Calculated properties

crystal & symmetry & case & functional & mean atomic volume [Å^3/atom] & experiment \\
\hline
As2FeAlO6 & R3m & - & PET-OMat-S (machine-learned potential) & 12.5 & - \\
Li$_{4}$NiPdAs$_{4}$ & C2/m & +0.5% (001) biaxial strain & PET-OMAD-S (machine-learned potential) & 17.2 & - \\
CuAu-ordered InGaP$_{2}$ & P$\bar{4}$m2 & - & PET-OMAD-S (machine-learned potential) & 22.7 & - \\
Y$_{2}$Ga$_{3}$Al$_{3}$N$_{8}$ & Pm & - & PET-OMAD-S (machine-learned potential) & 12.0 & - \\
LaAsP$_{2}$ & C2/m & -3% (010) biaxial strain & PBEsol & 20.0 & - \\
In$_{2}$Ga$_{5}$AlP$_{8}$ & P3m1 & under uniaxial strain of +1% in the [1$\bar{1}$00] direction & GFN1-xTB (tight binding) & 23.2 & - \\
AlGa3As4 & Cc & - & GFN1-xTB (tight binding) & 23.4 & - \\
Ta$_{2}$Nb$_{3}$N$_{5}$ & Cm & -1% (001) biaxial strain & PET-MAD-S 1.6 (machine-learned potential) & 10.7 & - \\
hexagonal Nd$_{2}$O$_{3}$ & - & - & PBEsol & 14.5 & Nd2O3 (P321): volume 15.35 Å³/atom (diffraction) \\
Mo$_{2}$SSe$_{3}$ & P3m1 & - & PBE+D3(BJ) & 19.0 & - \\
ScGe2InTe5 & P3m1 & - & LDA & 27.0 & - \\
Zr$_{3}$Mo$_{2}$N$_{5}$ & R$\bar{3}$m & -1.5% (0001) biaxial strain & PBEsol & 10.8 & - \\
Fe2CoPd5 & P4/mmm & - & PBEsol & 13.5 & - \\
ReMoO6 & P6/mmm & +1% biaxial strain in the (10-10) plane & PBEsol & 15.0 & - \\
ScInN$_{2}$ & P4/mmm & under uniaxial strain of +3.6% in the [110] direction & PBEsol & 12.1 & - \\
D019 MgCd3 & P63/mmc & - & PBE & 21.9 & volume 21.22 Å³/atom (diffraction) \\
NaBaV$_{2}$F$_{11}$ & I4/m & - & PBE+U & 12.4 & - \\
SiGe$_{7}$ & P$\bar{4}$3m & -1% (110) biaxial strain & r2SCAN & 22.2 & - \\
BiMn$_{3}$F$_{12}$ & Im$\bar{3}$m & - & PBE+U & 17.0 & - \\
Cu$_{4}$Sc$_{3}$GaO$_{8}$ & P$\bar{3}$m1 & - & PBEsol & 12.1 & - \\
CoAuSb$_{4}$ & C2/m & - & rev-vdW-DF2 & 22.9 & - \\
BeCu3O4 & P3m1 & - & SevenNet-l3i5 (machine-learned potential) & 10.3 & - \\
NiCuAl$_{2}$ & P4/mmm & - & LDA & 11.8 & - \\
HfCl$_{4}$ & P2/c & - & vdW-DF-cx & 26.9 & volume 27.35 Å³/atom (diffraction) \\